Computed values

Crystal, Symmetry, System, Functional, Remark, Result, lab value
Zn6SeTe5, Cmmm, -, r2SCAN meta-GGA, -, DOS within ~0.4 eV of E_F 0.402 states/eV per atom, -
SnCrTe3, -, sheet, DFT (PBE), -, largest atomic spin magnetic moment 2.976 Bohr magnetons, -
InGeSbTe4, I-4m2, -, r2SCAN meta-GGA, -, average volume per atom 31.2 Å³/atom, -
gallium selenide, -, ultrathin sheet, HSE06@PBE, -, EA 3.49 eV, -
ZrTi3Si4, Pm, -, DFT (PBEsol), -, unit-cell parameter a 5.055 Å; unit cell dimension b 3.660 Å; lattice constant c 6.595 Å; volumetric mass density 4.725 g/cm3; nearest-neighbor distance averaged over all atoms 2.497 Å; β (conventional cell) 90.66 deg, -
cubic strontium hafnate, Pm-3m, at p = 9 GPa, GW (G0W0@PBE), -, theoretical min. direct gap 5.879 eV, "SrHfO3 (Pnma): band gap 6.1 eV (film, spectroscopic ellipsometry)"
W3TaSe5Te3, Pm, -, PET-MAD-S 1.6 (machine-learned potential), doubtful: it includes the strain energy of another functional's geometry, E_f -0.48 eV/atom, -
BaCaCd4Sb4, P2/m, +4.5% uniaxial strain along [010], PET-OMat-S (machine-learned potential), -, average volume per atom 32.2 Å³/atom, -
HfTaSi2O8, C2/m, "(100) biaxial strain, ε = -2.25%", PBE+D3(BJ), -, average volume per atom 12.1 Å³/atom, -
Ga2AlN3, Imm2, -1% strain applied along the [010] axis, r2SCAN+rVV10+SOC, -, electron effective mass m* 0.23 m0, -
Ga5AlAs6, Cm, "(001) biaxial strain, ε = -1.5%", HSE06@PBE, -, theoretical band-gap energy 1.18 eV, -
Mo2Se3Te, P3m1, -1% strain applied along the [11-20] axis, DFT-LDA, -, strain energy per atom 1.136 meV/atom; σ_uniaxial (tensile > 0) -1.760 GPa, -